DFT results

At the r2SCAN meta-GGA level, Al2 Ca4 N1 (010) (Cmmm) (remark: on the Ca2N side of (010), nearest to Ca) shows a r²SCAN transition state energy for dissociative chemisorption of H2 of -0.01 eV.
According to a hydrogen-like model (on r2SCAN+rVV10's band mass), a Rh substitutional on Mg in Ga2 Mg2 S4 Se1 (P-3m1) (remark: a hydrogen-like estimate) has a HSE06 donor charge transition level below the conduction band minimum of 0.03 eV and a deepest defect energy level above the VBM or below the CBM, whichever is closer (DFT-HSE06) of 0.03 eV.
According to r2SCAN meta-GGA, interstitial Cl in Ge2 Sc3 (P4/mbm) has a binding energy of a single interstitial Cl atom of 2.04 eV, a ΔV on adding one Cl atom of 10.7 Å³ and a change in the cell's net magnetic moment due to a single chlorine interstitial of -0.92 μ_B.
At the r2SCAN meta-GGA level, Fe4 Ga2 Rh1 (10-14) (R-3m) shows a work function of 4.24 eV.
According to derived from HSE06, and from the study of doping limits (r2SCAN, against HSE06's band edges), ordered InSb0.125P0.875 (F-43m) has a Fermi energy range ΔEF between the two doping limits of 2.23 eV.
According to r2SCAN, against HSE06's band edges, interstitial Li in Al4 Ga2 O9 (P-3c1) has a donor level below the CBM of 0.53 eV and a deepest defect level measured from the nearest band edge of 0.53 eV.
According to RPBE, Au5 Nb1 Pd6 (010) (Cmmm) has a specific surface energy of 0.86 J/m².
At the HSE06+D3 level, Mn1 Se36 W17 (Amm2) shows a calculated bandgap of 0.57 eV.
According to r2SCAN meta-GGA, Co1 Hf2 Si2 (10-1) (C2/m) has a specific surface energy of 2.37 J/m².
At the r2SCAN+rVV10 level, La2 Ni1 Sb1 (101) (Pnma) shows a work function of 3.60 eV.
According to G0W0@r2SCAN, α-GeS (start: r²SCAN) has a lowest direct QP gap from one-shot GW starting from r2SCAN of 1.84 eV and an Eg,dir − Eg (G0W0 on r2SCAN) of 0.18 eV. When it is measured, the smallest direct gap is 1.6 eV (single crystal, room-temperature absorption).
According to HSE06 hybrid DFT, PrInO3 (Pnma) (remark: 4f levels left out) has a calculated Eg (direct) of 4.24 eV.
At the r2SCAN+rVV10 level, Sc2(SeO3)(SeO4)(TeO3) (P21/c) shows a rigidity modulus of 29 GPa and a modulus of elasticity of 71 GPa.
At the PBE0 level, SrMgHf7O16 (P1) shows a calculated Eg (direct) of 6.36 eV, a density ρ of 8.70 g/cc and an E_hull (compound itself excluded from the hull) of 61 meV/atom.
According to r2SCANh, In15 Ir1 S8 Se16 (Cm) has a calculated bandgap of 1.59 eV.
According to r2SCAN meta-GGA, the (001) surface of Ca4Mg3 (I4/mmm) has a specific surface energy of 0.48 J/m².
According to r2SCANh, Cd1 Mg7 S24 Zn16 (Pm) has an E_form of -1.20 eV atom⁻¹.
At the r2SCAN0 level, SnSiO3 (P2/c) shows a net magnetic moment μ of 0.00 μB per atom.
According to r2SCAN+rVV10, the (114) surface of La2MoO6 (I41/acd) has a specific surface energy of 0.88 J/m².
According to r2SCAN meta-GGA, C48 Mg31 Zr1 (Cm) has a bulk modulus B0 of 118 GPa.
At the r2SCAN meta-GGA level, the (010) surface of Sc5Ge4 (Pnma) shows a specific surface energy of 1.22 J/m².
According to HSE06 hybrid DFT, Hf3SnO8 (P2) has a calculated Eg (direct) of 5.70 eV.
At the DFT (PBEsol) level, Al5 Ge1 (151) (Cmmm) shows a work function of 4.22 eV.
At the r2SCAN meta-GGA level, the (101) surface of Y2ScN3 (C2/c) shows a semi-local DFT ionization potential (IP) of 3.41 eV and an electron affinity (semilocal DFT) of 2.94 eV.